Calculated properties

PbZrO₃ (lead zirconate) [P4mm]
functional: DFT-PBE
mean electronic dielectric constant ε∞: 6.019
long-wavelength refractive index n∞ averaged over polarisation directions: 2.453
extraordinary minus ordinary refractive index: -0.074
lab value: PbZrO3 (Pbam): electronic permittivity = 4.8, refractive index = 2.2 (at 589 nm, greatest principal value)

LaOH [P4/nmm], As substituting for O, 1 in 8
functional: DFT-HSE06
remark: doubtful
theoretical maximum gap around the Fermi energy: 1.375 eV
total spin moment per cell: 0.000 Bohr magnetons
largest on-site spin moment: 0.000 Bohr magnetons

Mo1 Nb1 S3 Se1 [P3m1]
functional: optB88-vdW
remark: doubtful
near-Fermi-level density of states (DOS, window half-width ≈ 0.4 eV): 0.376 states/eV per atom

silicon-II, (001) facet, 10.5 Å thick layer
functional: revPBE
near-Fermi-level density of states (DOS, window half-width ≈ 0.2 eV): 0.338 states/eV per atom

β-tin nitride, (0001) facet, 8.6 Å thick layer
functional: DFT-PBEsol
average nearest-neighbor distance: 2.007 angstrom
separation of the film's two opposite outermost atomic planes: 7.622 angstrom
minimum atomic pair distance r_min: 1.951 angstrom

Pt6 S1 Se10 Te1, 2D sheet
functional: GFN1-xTB (tight binding)
alloy formation energy referenced to the corresponding Pt₃Se₅S and Pt₃TeSe₅ sheets: -0.473 meV/atom

Cl1 I1 Ni1 O8 [R3], 2D sheet, 2-layer stack
functional: r²SCAN+rVV10
average nearest-neighbor distance: 1.644 angstrom
separation of the outermost nuclei along the surface normal: 13.92 angstrom
average layer spacing d_avg: 7.189 angstrom

Ge1 O4 Sn1, (001) surface slab, t_film ≈ 8 Å, surface ∥ parent {101}_tet, Se replacing the outermost O
functional: LAK
IP: 5.63 eV

O8 Si2 Ta1 Y1 [I4̄], neutral V_Si center (site 1 of 2), 24-atom supercell
functional: r²SCAN+rVV10
total spin moment per cell: 4 Bohr magnetons
largest on-site spin moment: 0.671 Bohr magnetons

tungsten molybdenum sulfide WMoS₄ [Cm], 2D sheet, 2-layer stack
functional: PBE+rVV10L
remark: doubtful
IP: 5.31 eV

As2 B3 Sb1 [Imm2], Te_As center, substitution level 1/10
functional: DFT (LDA)
remark: doubtful
substitutional energy: 2.22 eV

MoS₂ (molybdenum disulfide), P_S center in a sheet, with 4.17% phosphorus
functional: DFT-PBEsol
remark: doubtful
EA: 5.82 eV

BaMn₂As₂ (barium manganese arsenide) [I4/mmm]
functional: AM05
remark: not the ground state
near-Fermi-level density of states (DOS, window half-width ≈ 0.2 eV): 0.757 states/eV per atom
DOS spin polarization near EF: -18.12 %
largest on-site spin moment: 2.009 Bohr magnetons
lab value: ordered moment = 3.88 μB (tetragonal ThCr2Si2-type, for Mn, 10 K, neutron powder diffraction)

Ca1 O6 Sr1 Ti1 Zr1 [I4̄]
functional: DFT-PBEsol
remark: doubtful: it includes the strain energy of another functional's geometry
enthalpy of mixing ΔH_mix from the I4/m end members Sr₂ZrTiO₆ and Ca₂ZrTiO₆: 2.121 meV/atom

titanium vanadium carbide Ti₅VC₆ [C2/m], (010) facet, 13.6 Å thick layer
functional: DFT-PBEsol
WF: 3.72 eV

CaCu5-type YCu₅, neutral V_Y center, 36-atom supercell
functional: DFT-PBEsol
near-Fermi-level density of states (DOS, window half-width ≈ 0.4 eV): 0.489 states/eV per atom